Computed values

Compound	Space group	Case	experiment	Functional	Remark	Ionization potential [eV]
InBP₂(112̄0)	R3m	5.4 Å thick film	-	PBEsol	-	4.29
SnSi3	P3m1	(11-20) surface, 4.1 Å film, hydrogen-capped	-	LDA	-	5.58
Mg₅ZnO₆(100)	C2/m	19.2 Å thick film	-	LDA	-	5.29
Mo₃WS₈	-	ultrathin sheet	-	PBEsol	-	5.92
ZnHgSSe(112̄0)	P3m1	6.2 Å thick film	-	PBE+D3(BJ)	-	5.90
SnOS(001)	P2₁3	5.7 Å thick film	-	PBE	-	6.00
CsKMnH₆(110)	F4̄3m	9.0 Å thick film	-	PBEsol	-	4.99
GaN	-	slab model of the (110) surface, approximately 11 Å thick, with B on the outermost Ga sites	-	MS2	-	6.36
Cd₃Zn₂S₅(010)	Cm	8.1 Å thick film	-	PBEsol	-	6.11
K₂NaAlAs₂(010)	Ibam	15.1 Å thick film	-	PBE	-	2.03
CdHgSeTe(112̄0)	P3m1	6.7 Å thick film	-	LDA	-	5.70
zinc blende ZnTe(110)	-	17.2 Å thick film	ionisation energy = 5.76 eV ((110) face)	HSE06	-	5.63
TiSiO₄(100)	Cmmm	12.6 Å thick film	-	PBE	-	7.56
vacancy-ordered double perovskite Cs₂SnCl₆(110)	-	3.7 Å thick film	-	PBEsol	-	7.01
WMoS4	Pmmn	sheet, 2 layers	-	PBE+D3(BJ)	-	5.37
zinc blende GaAs(110)	-	6.1 Å thick film	ionisation energy = 5.4 eV (single crystal, (110) face, cleaved surface, photoelectric yield spectra)	SCAN	-	5.23
LiC(010)	Immm	12.0 Å thick film	-	r2SCAN	-	6.47
alpha-quartz SiO₂(0001)	P3₂21	7.3 Å thick film	SiO2 (amorphous): ionisation energy = 9.4 eV	PBEsol	-	8.50
SnBeS₂	Cm	ultrathin sheet, 3-layer stack	-	r2SCAN+D3(BJ)	doubtful	6.24
MgO(001)	Fm3̄m	4.2 Å thick film	MgO (Fm-3m): ionisation energy = 6.7 eV (MIES)	HSE06@PBE	-	6.51
HfPt₂SSe₅	Cm	ultrathin sheet, 2-layer stack	-	HSE06@PBE	doubtful: the cells may differ in a second way, such as a distortion that only some of them made, so their differences needn't come from the stated change	5.64
MoW₃S₈	R3m	ultrathin sheet, 1-layer	-	PBE+D3(BJ)	-	5.71
In₄P₃As(010)	Cm	6.3 Å thick film	-	PBEsol	-	5.44
InGaAs₂(112̄0)	P3m1	4.1 Å thick film	-	r2SCAN0	-	6.37